Computed values

crystal	space group	method	result	experimental value
trigonal Os5V3Si	P-31m	DFT (r2SCAN)	density ρ 15.57 g/cm3; ΔE vs. competing phases 71 meV atom⁻¹; cohesive energy 6.86 eV/atom; DOS at EF 0.67 per eV per atom	-
triclinic TiMn3O6	P1	r²SCAN+U	volume 11.0 A^3/atom	-
orthorhombic CdBiO2Br	Amm2	r²SCAN+rVV10	formation energy per atom -1.30 eV/atom	-
Fe5Be2P	I4/mcm	DFT (r2SCAN)	volume 10.5 A^3/atom	-
EuLu2O4	Cmcm	DFT (r2SCAN)	magnetic moment per atom 0.00 Bohr magnetons per atom	EuLu2O4 (Pnma): saturation moment per atom = 1 μB (powder, in a saturating field, 1.8 K, SQUID magnetization to 5 T)
Cr3VCl2F6	C2/m	r²SCAN+rVV10	computed bandgap 0.69 eV	-
rhombohedral Au3FeCl6	R-3	r²SCAN+U+rVV10	magnetic moment per atom 0.00 Bohr magnetons per atom	-
hexagonal RbCdCO3F	P-6c2	DFT (r2SCAN)	formation energy per atom -1.93 eV/atom	-